1. In2Ge2Ga2Te3Se3 [Amm2]: PBEsol formation energy per atom -0.24 eV atom⁻¹
2. CdO4SnZn [Imma]: optB88-vdW (remark: doubtful: it includes the strain energy of another functional's geometry) formation energy per atom -1.66 eV atom⁻¹
3. ordered Hf0.5Zr0.5Ga [Amm2]: HSE06 (remark: doubtful: it includes the strain energy of another functional's geometry) formation energy per atom -0.66 eV atom⁻¹
4. Au2CaSi [R-3m]: optB88-vdW formation energy per atom -0.47 eV atom⁻¹
5. CoCu2 [P-62m]: PET-OMat-S (machine-learned potential) formation energy per atom 0.22 eV atom⁻¹
6. TiPtCuIn [F-43m]: LAK formation energy per atom -0.52 eV atom⁻¹
7. LuNNiSi [P4/nmm]: PBEsol formation energy per atom -1.17 eV atom⁻¹
8. CdHgMg2Te4 [Pm]: HSE06 formation energy per atom -0.67 eV atom⁻¹
9. HfS2Se4TiZr [Cm]: r²SCAN+rVV10 (remark: doubtful: it includes the strain energy of another functional's geometry) formation energy per atom -1.57 eV atom⁻¹
10. strontium orthogermanate [P21/m]: r²SCAN+D3(BJ) (remark: doubtful: it includes the strain energy of another functional's geometry) formation energy per atom -2.73 eV atom⁻¹
11. GeNiSc [P-62m]: WC (remark: doubtful: it includes the strain energy of another functional's geometry) formation energy per atom -0.83 eV atom⁻¹
12. ZrCoZn [Cmcm]: OFR2 formation energy per atom -0.38 eV atom⁻¹
13. CuTa8 [I4/mmm]: HSE06 formation energy per atom 0.04 eV atom⁻¹
14. disodium pentasulfide [C2/m]: LDA (remark: doubtful: it includes the strain energy of another functional's geometry) formation energy per atom -0.57 eV atom⁻¹ [lab value: Na2S5 (Pnma): formation enthalpy -410 kJ/mol (powder, 298.15 K, experimental value quoted from the National Bureau of Standards tables)]
15. ZnP2 [P63/mmc]: PBEsol formation energy per atom 0.06 eV atom⁻¹ [lab value: ZnP2 (phase not stated): formation enthalpy -101.7 kJ/mol, or -0.3513 eV/atom (298 K, relative to white phosphorus)]
16. Ag2B2SeTe3 [C2]: SevenNet-l3i5 (machine-learned potential) formation energy per atom 0.10 eV atom⁻¹
17. SbSe3Si [R-3]: optB86b-vdW formation energy per atom -0.33 eV atom⁻¹
18. Br6Na2PbSr [R3]: r2SCAN formation energy per atom -1.86 eV atom⁻¹
19. ordered Sr0.75Ca0.25S [Cmmm]: PBEsol formation energy per atom -2.20 eV atom⁻¹
20. GeRh2Sb [Pmc21]: optB86b-vdW formation energy per atom -0.51 eV atom⁻¹
21. As3PSi2Sr2 [C2]: r2SCAN formation energy per atom -0.77 eV atom⁻¹
22. Al2InMgSr2 [Cm]: HSE06 formation energy per atom -0.29 eV atom⁻¹
23. C2TaZr2 [C2/c]: MACE-MPA-0 (machine-learned potential) formation energy per atom -0.74 eV atom⁻¹
24. CIn2 [P63/mmc]: PBEsol formation energy per atom 0.79 eV atom⁻¹
25. AsNbP2Ta2 [Cc]: PET-MAD-S 1.6 (machine-learned potential) formation energy per atom -0.92 eV atom⁻¹
26. Cd2Si2P3Sb [C2]: HSE06 formation energy per atom -0.17 eV atom⁻¹
27. AuCu3 [P63/mmc]: PBEsol formation energy per atom -0.04 eV atom⁻¹ [lab value: AuCu3 (L12, Pm-3m): formation enthalpy -26.8 kJ/mol]
28. AuHfTi2 [P4/mmm]: r²SCAN+SOC formation energy per atom -0.26 eV atom⁻¹
29. magnesium germanium nitride [R-3m]: RPA@r²SCAN formation energy per atom 0.05 eV atom⁻¹
30. Ga2Ru [Fddd]: MS1 formation energy per atom -0.48 eV atom⁻¹ [lab value: formation enthalpy -123 kJ/mol (give or take 0.017, by direct synthesis calorimetry)]
31. Co2FeGa [P4/mmm]: r2SCAN formation energy per atom -0.22 eV atom⁻¹ [lab value: Co2FeGa (Fm-3m): formation enthalpy -103.2 kJ/mol (powder, 298 K, high-temperature direct synthesis calorimetry)]
32. ordered Mg0.5Hg0.5Se [P3m1]: HSE06 formation energy per atom -0.86 eV atom⁻¹